Computed values

At the GGA-PBE level, BaPbAl4Te8 [P422] shows a theoretical band gap of 1.53 eV.
According to r2SCAN meta-GGA, W7Mo [P-4m2] (+2% uniaxial strain along [110], other dimensions held) has a theoretical band gap of 0.00 eV.
At the GGA-PBEsol level, NiAg2Al3 [P4/mmm] (+1.5% biaxial strain in the (001) plane) shows a theoretical band gap of 0.00 eV.
At the PBE+D3 level, Ga2AsBi [P-4m2] shows a theoretical band gap of 0.00 eV.
According to HSE06 hybrid DFT, TiSSe [P3m1] (on the lattice of SnSSe) has a theoretical band gap of 0.92 eV.
According to r2SCAN meta-GGA, WO3 [Cmcm] (+3.6% uniaxial strain along [001], other dimensions held) has a theoretical band gap of 1.34 eV. When unstrained WO3 (P21/c) is measured, the band gap is 2.7 eV (indirect).
At the GGA-PBE level, ScGaO3 [R3c] shows a theoretical band gap of 3.90 eV.
At the optB88-vdW level, CaB2SnO6 [R-3] (at 3 GPa) shows a theoretical band gap of 3.92 eV.
At the GGA-PBE level, Ga6NP5 [C222] (+2.4% biaxial strain in the (001) plane, other dimensions held) shows a theoretical band gap of 0.54 eV.
According to HSE06@PBE, InAlO3 [R-3] has a theoretical band gap of 3.96 eV.
At the r2SCAN+D4 level, AlB2Sb3 [P-6m2] shows a theoretical band gap of 0.00 eV.
At the HSE06 hybrid DFT level, Pb2ZrTiO6 [P4mm] shows a theoretical band gap of 3.51 eV.
According to rSCAN, PtS2 [P-3m1] (remark: doubtful: so small a gap may close between the k-points) has a theoretical band gap of 0.06 eV. In experiments on PtS2 (P-3m1), the band gap is 0.95 eV.
According to GLLB-SC, SnSSe [Cc] (-0.8% uniaxial strain along [010]) has a theoretical band gap of 2.88 eV. When SnSSe (alloy, P-3m1) is measured, the band gap is 1.59 eV (nanostructure, diffuse reflectance).
At the WC level, TaNbC2 [P-6m2] (+1.5% biaxial strain in the (0001) plane) shows a theoretical band gap of 0.00 eV.
At the HSE06 hybrid DFT level, LaPbAlTiO6 [P42/mmc] shows a theoretical band gap of 3.42 eV.
According to B3LYP, SnWO5 [I4mm] (at 6 GPa) has a theoretical band gap of 3.85 eV.
At the HSE06@PBE level, In2Ga3Al3N8 [Pm] (+3.38% shear strain between [001] and [010]) shows a theoretical band gap of 2.08 eV.
According to GW (G0W0 from PBE), 2H-WSe2 (+2% uniaxial strain along [11-20]) has a theoretical band gap of 1.14 eV. When WSe2 (P63/mmc) is measured, the band gap is 1.2 eV (n-type).
According to HSE06 hybrid DFT, GeSiO4 [Cmmm] has a theoretical band gap of 4.37 eV.
According to GGA-PBEsol, a sheet of CuBi2S4 (on the lattice of MnBi2S4) has a theoretical band gap of 0.00 eV.
At the GGA-PBE level, wurtzite AlN [P63mc] (-0.8% biaxial strain in the (10-10) plane) shows a theoretical band gap of 4.07 eV. Experiment gives unstrained AlN (adamantine, P63mc) a band gap of 6.2 eV (300 K).
At the DFT-LDA level, HfTa2NbSi4 [Pmm2] shows a theoretical band gap of 0.00 eV.
At the GW (G0W0 from PBEsol) level, In2Si2O7 [C2/m] (at 12 GPa) shows a theoretical band gap of 5.54 eV.